Computed values

| crystal | symmetry | case | method | remark | theoretical band gap [eV] | expt. |
|---|---|---|---|---|---|---|
| FePd2Ni5 | C2/m | - | PBEsol | - | 0.00 | - |
| MnAl3 | P42/mnm | - | PBEsol | - | 0.00 | MnAl3 (phase not stated): band gap 0 eV (metallic, no gap) |
| Na4NiPtSe4 | Cm | - | HSE06 | - | 1.68 | - |
| Cs2SrSn2S4 | C2/m | - | HISS+SOC | - | 1.55 | - |
| RuIrCo3 | - | film, in (010) orientation,, thickness ≈ 7 Å, indices referred to the ordered cell, Mn substituted for the outermost Co | PBEsol | doubtful | 0.00 | - |
| NbRu3 | P63/mmc | (0001) surface, 8.7 Å film | rev-vdW-DF2 | - | 0.00 | bulk NbRu3 (phase not stated): band gap 0 eV (a metal, no gap) |
| (010)-oriented SrMgZn2F8 surface | Cmmm | 10.6 Å thick film | HSE06 | - | 6.60 | - |
| BaSrMgAs2 | Cmc21 | (100) surface, 6.8 Å film | HSE06 | - | 0.78 | - |
| Bi2Se2Te | Immm | (100) surface, 10.6 Å film | optB88-vdW | - | 0.48 | bulk Bi2Se2Te (alloy, R-3m): band gap 0.25 eV (ARPES at 10-80 K) |
| Pd2GeO6 | C2/m | sheet, 2 layers | HSEsol | - | 3.05 | - |
| (010)-oriented SrZn2F6 surface | C2/m | 8.0 Å thick film | LDA | - | 4.79 | - |
| TaPd | P4/nmm | (110) surface, 4.6 Å film | HSE06 | - | 0.00 | - |
| (100)-oriented MgY4Te5 surface | I4/m | 9.6 Å thick film | HISS | - | 0.00 | - |
| Fe3Al2B2 | Cmmm | - | optB88-vdW | - | 0.00 | - |
| (110)-oriented BSi2P surface | I-42d | 8.8 Å thick film | HSE06 | doubtful: the k-mesh, or the interpolation on it, may be too coarse | 0.00 | - |
| BiSb2GaSe6 | Cm | ultrathin sheet, 2-layer slab | HSE06 | - | 0.96 | - |
| AuSnSb | F-43m | - | HISS | - | 0.00 | - |
| monoclinic Y2O3 | C2/m | (001) surface, 5.6 Å film | r2SCAN | - | 1.60 | bulk Y2O3 (Ia-3): band gap 5.7 eV |
| La5PAs4 | Immm | (010) surface, 6.1 Å film | r2SCAN+D3(BJ)-ATM | - | 0.34 | - |
| (110)-oriented TiRh4Al5 surface | P4/mmm | 4.2 Å thick film | HSE06 | - | 0.00 | - |
| (001)-oriented CuZn2P2O8 surface | P-1 | 6.1 Å thick film | BEEF-vdW | - | 0.87 | - |
| RbFeMo2O8 | P-3 | (10-10) surface, 14.8 Å film | PBEsol | not the ground state | 0.17 | - |
| BaVAsO6 | P312 | - | r2SCAN | - | 1.77 | - |
| (10-10)-oriented IrAl2 surface | P-62m | 12.3 Å thick film | TM | - | 0.00 | - |